Compound & Space group & System & experiment & Method & Remark & Result \\
\hline
monoclinic Ge$_{5}$Si$_{7}$ & Cm, monoclinic & +1% biaxial (001) strain at constant perpendicular cell length & - & GFN1-xTB (tight binding) & doubtful & electron effective mass m* 0.30 mₑ \\
MgZnO2 & P3m1 & P3m1 order with 17% unlike pairs & - & SevenNet-l3i5+D3(BJ) (machine-learned potential) & - & energy relative to the P3m1 ordering with 33% unlike pairs 2.689 meV/atom \\
rhombohedral indium monosulfide & R3m, rhombohedral & - & - & LDA & - & softest optical mode frequency at q = 0 (negative if unstable) 47.00 1/cm \\
orthorhombic CdCoF$_{4}$ & Cmmm, orthorhombic & - & - & PBEsol & - & formation enthalpy -1.8 eV per atom \\
B1 silicon carbide & - & - & - & SevenNet-0 (machine-learned potential) & - & energy per atom referenced to the R3m structure 737.8 meV/atom \\
orthorhombic GeO8SnTi2 & Pmmm & +0.8% axial strain in the [001] direction & - & PBE & - & hole effective mass (harmonic mean over directions) 1.684 mₑ \\
orthorhombic HCrO$_{2}$ & Cmcm, orthorhombic & - & HCrO2 (Pmn21): volume = 7.82 Å³/atom (diffraction) & PET-OMat-S (machine-learned potential) & - & cell volume per atom 9 Å^3/atom \\
trigonal Sr$_{3}$ZrSn$_{2}$O$_{9}$ & P$\bar{3}$m1, trigonal & - & - & PBE & doubtful & hole effective mass (harmonic mean over directions) 1.185 mₑ \\
trigonal Hf$_{2}$NbO$_{6}$ & P$\bar{3}$m1, trigonal & +3% (0001) biaxial strain & - & r2SCAN & - & cell volume per atom 11 Å^3/atom \\
SnSiO4 & Cmmm & -1% uniaxial strain along [100] & - & r2SCAN & - & strain energy per atom 1.473 meV/atom; σ$_{uniaxial}$ (tensile > 0) -4.466 GPa \\
tetragonal InAlPI & P4mm, tetragonal & - & - & LDA & - & cell volume per atom 26 Å^3/atom \\
monoclinic Sn$_{3}$Ge$_{5}$Se$_{7}$Te & Pm, monoclinic & - & - & HSE06@PBE & - & calculated bandgap 1.0 eV \\
delta2-molybdenum mononitride & - & uniaxial strain ∥ [11$\bar{2}$0]: +1.5% & unstrained MoN (P63mc): volume = 10.01 Å³/atom (diffraction) & PBE & - & cell volume per atom 10 Å^3/atom \\
hexagonal iron palladium & P6$_{3}$/mmc, hexagonal & -2% (0001) biaxial strain & - & PBEsol & - & a 2.620 Å; c lattice constant 8.684 Å; theoretical density 10.44 g/cm^3; ⟨d$_{NN}$⟩ 2.620 Å; minimum first-shell coordination distance d$_{min}$ of Fe 2.620 Å; maximum first-shell bond length around iron 2.646 Å \\
Si & Ia-3 & at 4.5 GPa & - & PET-MAD-S 1.6 (machine-learned potential) & - & softest optical mode frequency at q = 0 (negative if unstable) 166.1 1/cm \\
Pd3In4 & I4/mmm & - & - & PBEsol & - & cell volume per atom 18 Å^3/atom \\